First-principles data

According to r²SCAN+rVV10, trigonal Pt₂In₃ (P3̄m1, #164) has a net magnetic moment μ of 0.00 μ_B/atom.

According to r²SCAN+rVV10, trigonal NaCa₄Hg₂TlC₁₆ (P3̄m1, #164) has a net magnetic moment μ of 0.00 μ_B/atom.

According to r²SCAN+rVV10, hexagonal Ca₂In₂AlAs₃Te (P6₃mc, #186) has a calculated density of 4.75 g/cm^3 and a cohesive energy of the solid of 3.73 eV per atom.

According to HSE06, tetragonal GeSi₅C₆ (P4̄m2, #115) has a computed energy gap of 2.21 eV.

At the PBEsol level, rutile chromium dioxide (P4₂/mnm, #136) shows an average volume per atom of 9.3 A^3/atom. When it is measured, the volume is 9.50 Å³/atom (diffraction).

According to r2SCAN, hexagonal HfTaPd₆ (P6₃/mmc, #194) has a calculated density of 13.37 g/cm^3, a formation energy ΔEcp relative to the most competing phases of 29 meV atom⁻¹, a cohesive energy of the solid of 5.52 eV per atom and a DOS at EF of 0.30 per eV per atom.

According to r2SCAN, the (011̄1) surface of trigonal Ba₂₄IrSb₇(BO₃)₈ (P3̄m1, #164) (remark: may be polar) has a surface energy per unit area of 0.72 J m⁻².

At the r2SCAN level, hexagonal CrRu₃ (P6₃/mmc, #194) shows a bulk modulus B of 242 GPa.

According to r2SCAN, the (010) surface of orthorhombic KSi₃As₃ (Pbam, #55) has a surface energy per unit area of 0.31 J m⁻².

At the r2SCAN level, Ti2TaO3 (P-62m) shows a calculated density of 8.38 g/cm^3, a formation energy ΔEcp relative to the most competing phases of 153 meV atom⁻¹, a cohesive energy of the solid of 6.79 eV per atom and a DOS at EF of 0.57 per eV per atom.

According to r2SCAN, trigonal Sc₆MgN₂ (P3̄m1, #164) (remark: the magnetic order is undecided) has a net magnetic moment μ of 0.00 μ_B/atom.

At the DD-r²SCANH with spin-orbit coupling level, trigonal RbCu₃Se₂ (P3̄m1, #164) shows a difference between the lowest direct and fundamental band gaps (E_dir − Eg) in DD-r2SCANH of 0.23 eV.

At the HSE06 level, tetragonal Ba₂YO₃F (P4/nmm, #129) shows a computed smallest direct gap of 4.94 eV and a computed SOC-corrected band gap of 4.90 eV.

According to r²SCAN, with faces that a learned potential relaxed and DFT didn't, Gd3Sb5O12 (I-43m) has an energy of formation of a 5 nm nanocrystal based on surface slabs optimised with an ML potential instead of DFT of -2.239 eV per atom.

At the HSE06 level, monoclinic CoOsO₄ (C2/m, #12) shows an average volume per atom of 10.5 A^3/atom.

At the r2SCAN level, triclinic Mg₄HfSn₄GeF₃₀ (P1, #1) shows a formation enthalpy of -3.19 eV per atom.